Simulation summary

At the r2SCAN level, PdBa₃Te₂O₉ (P3̄m1) shows a bulk modulus B of 125 GPa. According to r2SCAN, CuRhHf (Cmcm) has a bulk modulus B of 178 GPa. At the r²SCAN+rVV10 level, Sn₂BiTe₄ (Fdd2) shows a bulk modulus B of 38 GPa. In experiments on ZnSe (F-43m), the bulk modulus is 62.4 GPa. At the r2SCAN level, ZnSe (R3m) shows a bulk modulus B of 65 GPa. At the r2SCAN level, Rh₂O₂F₃ (C2/c) shows a bulk modulus B of 138 GPa. At the r2SCAN level, Ti₂CaBaO₆ (Amm2) shows a bulk modulus B of 101 GPa. According to r2SCAN, Pd₂Sr₃P₃ (Cmcm) has a bulk modulus B of 68 GPa. According to r²SCAN+U, Cr2Ti2O7 (C2/m) has a bulk modulus B of 159 GPa. At the r2SCAN level, Ga₃Y₂Ge₂ (C2/m) shows a bulk modulus B of 77 GPa. At the r²SCAN+rVV10 level, K4Au6S5 (P-62c) shows a bulk modulus B of 27 GPa. At the r2SCAN level, LiPr2(CN2)2F3 (C2/c) shows a bulk modulus B of 103 GPa. According to r2SCAN, MoSmO₄Br (P1̄) has a bulk modulus B of 57 GPa. According to r2SCAN, Ga₃PtPdRhSc₃ (P6̄) has a bulk modulus B of 125 GPa. According to r2SCAN, Tl₂Li₅ (R3̄m) has a bulk modulus B of 26 GPa. At the r2SCAN level, PdWZr₂ (P4/mmm) shows a bulk modulus B of 157 GPa. At the r2SCAN level, CuCa₂Si (P2₁/m) shows a bulk modulus B of 42 GPa.